Simulation summary

Within GGA-PBE, a free-standing 2D crystal of GeSe (biaxially strained in plane by -1.5%) is found to have a lowest zone-center optical phonon frequency (negative if imaginary) of 73.39 cm-1.
Within r²SCAN, ordered Sc0.5Al0.5N (R-3m, No. 166) (+3% [11-20] uniaxial strain) is found to have a lowest zone-center optical phonon frequency (negative if imaginary) of 195.7 cm-1.
NaLiNb2O6 (R3, No. 146) (under 4.5 GPa) was studied in GGA-PBEsol, where its lowest zone-center optical phonon frequency (negative if imaginary) equals 131.5 cm-1, its direction-averaged optical dielectric constant equals 5.480, its orientationally averaged refractive index in the long-wavelength limit equals 2.341 and its optical anisotropy Δn (ne − no) equals -0.039.
Within GGA-PBE, rhombohedral LaGaO3 (R-3c, No. 167) is found to have a lowest zone-center optical phonon frequency (negative if imaginary) of 24.42 cm-1.
ordered Ge0.5Si2.5N4 (Pm, No. 6) was studied in GGA-PBE, where its lowest zone-center optical phonon frequency (negative if imaginary) equals 152.5 cm-1.
ordered Sn0.5Si0.5O2 (P-3m1, No. 164) was studied in MACE-MPA-0 (machine-learned potential), where its lowest zone-center optical phonon frequency (negative if imaginary) equals -234.0 cm-1.
ZrTaSiGe (Pmm2, No. 25) was studied in PET-OMAD-S (machine-learned potential), where its lowest zone-center optical phonon frequency (negative if imaginary) equals 54.01 cm-1.
Within LDA, HgZnSeTe (R3m, No. 160) ((10-10)-plane biaxial strain: -1%) is found to have a lowest zone-center optical phonon frequency (negative if imaginary) of 22.88 cm-1.
Within PET-OMat-S (machine-learned potential), GaAl2AsSb2 (P3m1, No. 156) is found to have a lowest zone-center optical phonon frequency (negative if imaginary) of 43.48 cm-1.
Within Stillinger-Weber (force field), Cd2HgZn3Se6 (P3m1, No. 156) is found to have a lowest zone-center optical phonon frequency (negative if imaginary) of 29.42 cm-1.
ScNbO4 (Cmmm) was studied in SevenNet-0 (machine-learned potential), where its lowest zone-center optical phonon frequency (negative if imaginary) equals -89.08 cm-1.
Within GGA-PBEsol, 6H-SiC (P63mc (form 2) before relaxation) is found to have a lowest zone-center optical phonon frequency (negative if imaginary) of 139.4 cm-1, a direction-averaged optical dielectric constant of 7.182, an orientationally averaged refractive index in the long-wavelength limit of 2.680 and an optical anisotropy Δn (ne − no) of 0.046. Experiment gives SiC (P63mc) an electronic permittivity of 6.52 (6H), a refractive index of 2.7 (6H) and a size of the birefringence of 0.043 (6-layer polytype, at 589 nm, Thibault's sodium-light value).
Ge3As4 (I-43d, No. 220) ((001)-plane biaxial strain: -1.6%) was studied in SevenNet-l3i5+D3(BJ) (machine-learned potential), where its lowest zone-center optical phonon frequency (negative if imaginary) equals 18.93 cm-1.
NiAs-type MoN (P63/mmc) was studied in GGA-PBEsol, where its lowest zone-center optical phonon frequency (negative if imaginary) equals 122.1 cm-1.
Within PET-MAD-S 1.6 (machine-learned potential), rhombohedral perovskite BiAlO3 (under 2.5 GPa) is found to have a lowest zone-center optical phonon frequency (negative if imaginary) of 77.83 cm-1.
Within MACE-MPA-0 (machine-learned potential), Hf3ZrCN3 (I4mm) is found to have a lowest zone-center optical phonon frequency (negative if imaginary) of 115.3 cm-1.
Within GFN1-xTB (tight binding), wurtzite GaAs (P63mc) (+2% biaxial strain in the (10-10) plane, other dimensions held) is found to have a lowest zone-center optical phonon frequency (negative if imaginary) of 50.39 cm-1.
Within GGA-PBE, NaLaHf2O6 (P4/mmm, No. 123) is found to have a lowest zone-center optical phonon frequency (negative if imaginary) of -76.21 cm-1, a direction-averaged optical dielectric constant of 4.479, an orientationally averaged refractive index in the long-wavelength limit of 2.116 and an optical anisotropy Δn (ne − no) of -0.045.
Within PET-MAD-S 1.6 (machine-learned potential), CaNi2P2 (I4/mmm, No. 139) (at the lattice parameters of LaNi2P2) (remark: doubtful: it relaxed to a cell whose proportions differ from the given one's by over 8%) is found to have a lowest zone-center optical phonon frequency (negative if imaginary) of 112.9 cm-1.
alpha-YbH2 (+1% [100] uniaxial strain) was studied in GGA-PBEsol, where its lowest zone-center optical phonon frequency (negative if imaginary) equals 72.03 cm-1 and its direction-averaged optical dielectric constant equals 4.779.
YLuTa2O8 (P2, No. 3) was studied in SevenNet-l3i5 (machine-learned potential), where its lowest zone-center optical phonon frequency (negative if imaginary) equals 70.00 cm-1.
YSc2N3 (P-3m1, No. 164) was studied in PET-OMAD-S (machine-learned potential), where its lowest zone-center optical phonon frequency (negative if imaginary) equals 151.9 cm-1.
ordered AlP0.5Sb0.5 (P-4m2, No. 115) (-2.4% [100] uniaxial strain) was studied in PBE+D3, where its lowest zone-center optical phonon frequency (negative if imaginary) equals 92.61 cm-1.
ZrNb7N8 (P2/m) was studied in PET-OMat-S (machine-learned potential), where its lowest zone-center optical phonon frequency (negative if imaginary) equals -171.3 cm-1.